Crystal  Symmetry  System  experimental value  Functional  Remark  Result
rhombohedral CdZnSSe  R3m, no. 160  ε_biax = +0.5% in the (0001) plane  -  PET-OMat-S (machine-learned potential)  -  volume per atom 25.0 Å³ per atom
hexagonal CaFCl  P63/mmc, no. 194  ε_biax = +2% in the (11-20) plane  unstrained CaFCl (P4/nmm): volume 17.23 Å³/atom (diffraction)  r2SCAN  -  volume per atom 18.5 Å³ per atom
orthorhombic ordered Zr1.5Ti0.5N  Imma, no. 74  Imm2 ordered phase  -  WC  doubtful: it includes the strain energy of another functional's geometry  heat of formation -1.37 eV/atom
monoclinic GaAlO3  Cm, no. 8  ε_biax = +1% in the (001) plane  -  PBEsol  -  lattice constant a 12.16 Å; b-axis length 3.013 Å; c 5.708 Å; density 4.737 g/cm³; mean nearest-neighbor separation 1.832 Å; minimum first-shell coordination distance d_min of Ga 1.821 Å
hexagonal Mn3Sn  P63/mmc, no. 194  non-spin-polarized  -  PBE  -  density of states within about 0.2 eV of the Fermi energy 2.619 states/eV per atom; energy relative to the FM-initialized state 275.5 meV per Mn atom
MoMn3O8  P2/m  +2% biaxial strain in the (001) plane  -  LDA  doubtful  density of states within about 0.4 eV of the Fermi energy 0.379 states/eV per atom; near-E_F spin polarization 4.52 %
anti-PbCl2-type Rb2S  -  -  Rb2S (Fm-3m): formation enthalpy -361 kJ/mol (298 K)  rSCAN  doubtful: it includes the strain energy of another functional's geometry  heat of formation -1.17 eV/atom
rhombohedral Sc2Ni2SnTe  R3m, no. 160  external pressure of 6 GPa  -  PBEsol  -  volumetric change -4.880 %